Calculated properties

Calculations on C5Nb18SSi6 (C2/m, no. 12) (NSP calculation) with r2SCAN meta-GGA yield a volume of 14.8 Å³ per atom.
Calculations on Ti4TaIr (P4/mmm) with r2SCAN meta-GGA yield a volume of 16.4 Å³ per atom.
Calculations on Ni7Pr2 (R-3m, no. 166) with r2SCAN meta-GGA yield a volume of 14.6 Å³ per atom.
With r2SCAN meta-GGA, we obtain for Ag32O15 (P-43m, no. 215) (NSP calculation) a volume of 17.8 Å³ per atom.
Calculations on B2 NiAl (Pm-3m) with r2SCAN meta-GGA yield a volume of 11.7 Å³ per atom. In the lab, it shows a volume of 11.96 Å³/atom (diffraction).
Calculations on Al2Pd3Zr3 (P6_3/mcm, no. 193) with r2SCAN meta-GGA yield a volume of 17.9 Å³ per atom.
With r2SCAN meta-GGA, we obtain for C3Mo2V2 (C2/m, no. 12) a volume of 10.6 Å³ per atom.
With r2SCAN meta-GGA, we obtain for MgNiIr (Imma) a volume of 14.4 Å³ per atom.
With HSEsol, we obtain for CuIn8Te16Y7 (Cm, no. 8) a volume of 32.1 Å³ per atom.
Calculations on MgSSeZn (P3m1, no. 156) with r2SCAN meta-GGA yield a volume of 22.8 Å³ per atom.
With r2SCAN meta-GGA, we obtain for O28ReTi4V7 (R3, no. 146) a volume of 15.9 Å³ per atom.
With r2SCAN meta-GGA, we obtain for MgGeO3 (R3c) a volume of 9.4 Å³ per atom. Experiment gives MgGeO3 (C2/c) a volume of 10.88 Å³/atom (293 K, diffraction).